Calculated properties

1. Pd$_2$CuIn [P-6m2, No. 187]: r2SCAN+D3(BJ) volume per atom 15.6 Å3/atom
2. CsCl-type YCu: PBEsol volume per atom 20.1 Å3/atom
3. Mg$_2$Sb [Fm-3m, No. 225]: PET-MAD-S 1.6 (machine-learned potential) volume per atom 26.8 Å3/atom
4. Li3Sb [Fm-3m], -1.6% biaxial strain in the (001) plane: MS2 volume per atom 17.0 Å3/atom [lab value: unstrained Li3Sb (Fm-3m): volume 17.64 Å³/atom (diffraction)]
5. wurtzite boron phosphide [P6$_3$mc, No. 186], -2.4% biaxial strain in the (11-20) plane: PBEsol volume per atom 11.1 Å3/atom [lab value: unstrained BP (F-43m): volume 11.77 Å³/atom (diffraction)]
6. MoRu$_3$ [P-6m2, No. 187]: MACE-MPA-0 (machine-learned potential) volume per atom 14.3 Å3/atom
7. dihafnium silicide [I4/mcm, No. 140]: LDA volume per atom 17.8 Å3/atom
8. ordered Sr$_{0.5}$Ca$_{0.5}$Ga$_4$ [Cmmm, No. 65]: PBE volume per atom 21.5 Å3/atom
9. YGaN$_2$ [P3m1, No. 156], -3% biaxial strain in the (0001) plane: SevenNet-l3i5 (machine-learned potential) volume per atom 14.7 Å3/atom
10. beta-sodium azide, started as R-3m: PBEsol volume per atom 14.6 Å3/atom
11. WC-type molybdenum mononitride [P-6m2, No. 187]: r²SCAN volume per atom 10.1 Å3/atom [lab value: MoN (P63mc): volume 10.01 Å³/atom (diffraction)]
12. Ag$_3$In [Pmm2, No. 25]: PBEsol volume per atom 17.8 Å3/atom [lab value: Ag3In (Pm-3m): volume 17.79 Å³/atom (diffraction)]
13. β-hafnium: PBEsol volume per atom 21.2 Å3/atom [lab value: Hf (P63/mmc): volume 22.38 Å³/atom (diffraction)]
14. hcp cadmium, at 2 GPa: PBEsol+D3(BJ) volume per atom 19.2 Å3/atom [lab value: Cd (P63/mmc) at ambient pressure: volume 21.59 Å³/atom (diffraction)]
15. gamma-copper(I) bromide [F-43m, No. 216]: PET-OMat-S (machine-learned potential) volume per atom 23.2 Å3/atom [lab value: volume 23.03 Å³/atom (diffraction)]
16. Hf$_2$TaWN$_2$ [P4mm, No. 99]: PET-OMat-S (machine-learned potential) volume per atom 14.2 Å3/atom
17. AuBiIn [F-43m, No. 216]: LDA volume per atom 25.2 Å3/atom
18. NaNCO [R3m, No. 160], -2% biaxial strain in the (11-20) plane: AM05 volume per atom 14.5 Å3/atom [lab value: unstrained NaNCO (R3m): volume 13.93 Å³/atom (diffraction)]
19. CsCl-type LiAg [Pm-3m], +2% biaxial strain in the (110) plane: r²SCAN volume per atom 15.8 Å3/atom [lab value: unstrained LiAg (Pm-3m): volume 15.90 Å³/atom (diffraction)]
20. L10 AuCu: PBEsol volume per atom 14.2 Å3/atom [lab value: volume 14.39 Å³/atom (diffraction)]
21. BeAl$_2$C$_2$ [P-3m1, No. 164]: PET-OMat-S (machine-learned potential) volume per atom 10.0 Å3/atom
22. niobium phosphide [I4$_1$md, No. 109]: PBEsol volume per atom 15.5 Å3/atom
23. KZnAs [P6$_3$/mmc, No. 194]: PET-OMAD-S (machine-learned potential) volume per atom 25.8 Å3/atom [lab value: volume 26.43 Å³/atom (diffraction)]
24. rock-salt niobium carbide, +3% biaxial strain in the (001) plane: MEAM (force field) volume per atom 12.3 Å3/atom [lab value: unstrained NbC (Fm-3m): volume 11.16 Å³/atom (diffraction)]
25. MoRhAl2 [P4/mmm]: PBEsol volume per atom 14.0 Å3/atom
26. AlBN$_2$ [P3m1, No. 156], -1.5% uniaxial strain along [1-100]: PBE volume per atom 8.3 Å3/atom
27. cadmium selenide [Fm-3m, No. 225]: CHGNet 0.3.0 (machine-learned potential) volume per atom 24.3 Å3/atom [lab value: CdSe (P63mc): volume 28.05 Å³/atom (diffraction)]
28. 3C-silicon carbide [F-43m, No. 216], -0.5% biaxial strain in the (001) plane: PBE+D3(BJ) volume per atom 10.2 Å3/atom [lab value: unstrained SiC (F-43m): volume 10.35 Å³/atom (diffraction)]
29. ScTiN$_2$ [P4/nmm, No. 129], 2 + 2 superlattice: MACE-MPA-0 (machine-learned potential) volume per atom 10.5 Å3/atom
30. zinc-blende gallium antimonide [F-43m, No. 216], at 4 GPa: MS2 volume per atom 26.8 Å3/atom
31. alpha-zirconium [P6$_3$/mmc, No. 194]: r²SCAN volume per atom 23.5 Å3/atom [lab value: volume 23.28 Å³/atom (diffraction)]
32. rock-salt sodium bromide [Fm-3m, No. 225], at 0.5 GPa: PET-OMAD-S (machine-learned potential) volume per atom 25.5 Å3/atom [lab value: NaBr (Fm-3m) at ambient pressure: volume 26.64 Å³/atom (diffraction)]